Calculated properties

Q: What does MACE-MPA-0 (machine-learned potential) give for FeNiCdZn in Pmm2?
A: The average volume per atom is 15 Å^3/atom.

Task: estimate the PBEsol result for tetragonal GeO2 ([100] axis strained uniaxially by -1%).
Answer: c 2.891 angstrom, theoretical density 6.166 g/cm³, average nearest-neighbor distance ⟨dNN⟩ 1.886 angstrom, minimum distance from O to its nearest neighbors 1.886 angstrom, largest O–ligand distance in the first coordination shell 1.911 angstrom and strain averaged over the two transverse directions 0.330 %
Experimentally, unstrained GeO2 (P42/mnm) has a = 4.395, c = 2.86 Å (X-ray diffraction). Experimentally, unstrained GeO2 (tetragonal, P42/mnm) has a density of 6.239 g/cm³ (298 K).

Task: estimate the PBE result for HfCo2GeSi4 in Pm.
Answer: average volume per atom 15 Å^3/atom

Q: What does r2SCAN give for monoclinic In4P2AsSb in Cm, No. 8?
A: The formation enthalpy is -0.3 eV atom⁻¹.

Q: What does PBE give for hexagonal CaZrIr6Si4 in P6/mmm, No. 191 (P = 3 GPa)?
A: The density of electronic states g(E) within roughly 0.4 eV on either side of the Fermi level is 0.350 states/eV per atom.

Task: estimate the rev-vdW-DF2 result for hexagonal FeTaS4 in P-6m2, No. 187 (biaxial ε∥ = +1.5%, (0001) plane).
Answer: relative change in the (0001) interplanar spacing -0.803 %

Task: estimate the PBEsol+D3(BJ) result for 1T-SnSSe (biaxial ε∥ = -2.4%, (0001) plane).
Answer: strain-induced change in total energy 11.85 meV atom⁻¹ and mean in-plane stress (negative in compression) -3.584 GPa

Task: estimate the PBEsol result for monoclinic Sc4PtZn in C2/m, No. 12.
Answer: average volume per atom 20 Å^3/atom

Q: What does r2SCAN give for a free-standing 2D crystal of ZrTiP2Cl2 (remark: doubtful)?
A: The conduction band minimum below the vacuum level is 5.7 eV.

Q: What does PBE give for monoclinic LuYNi4Si4 in C2/m, No. 12 ((001) in-plane biaxial strain of +1.5%, no out-of-plane cell relaxation)?
A: The density of electronic states g(E) within roughly 0.2 eV on either side of the Fermi level is 0.652 states/eV per atom, the strain-induced change in total energy is 7.003 meV atom⁻¹ and the mean in-plane stress (negative in compression) is 4.651 GPa.

Q: What does PBE+D3 give for rhombohedral Ga3Al2N2Sb3 in R3m, No. 160?
A: The calculated band gap is 0.0 eV.

Q: What does PET-OMat-S (machine-learned potential) give for rhombohedral RuNi2AgAl4 in R-3m, No. 166?
A: The bulk elastic modulus is 148 GPa.

Task: estimate the WC result for trigonal Ga5AlN6 in P3m1, No. 156.
Answer: calculated minimum direct band gap 2.120 eV

Q: What does PBEsol give for In3GaBi4 in Pmm2 (-1.2% biaxial strain in the (100) plane)?
A: The average volume per atom is 28 Å^3/atom.

Task: estimate the AM05 result for AuCu3-type MgPd3.
Answer: density of electronic states g(E) within roughly 0.2 eV on either side of the Fermi level 0.908 states/eV per atom

Q: What does PBEsol give for delafossite InAgO2?
A: The theoretical density is 7.213 g/cm³, the average nearest-neighbor distance ⟨dNN⟩ is 2.090 angstrom, the a is 3.286 angstrom, the c is 18.82 angstrom and the In-site bond length averaged over the 6 nearest neighbours is 2.181 angstrom.
In the lab, it shows a = 3.276, c = 18.875 Å (3-layer polytype, powder X-ray diffraction).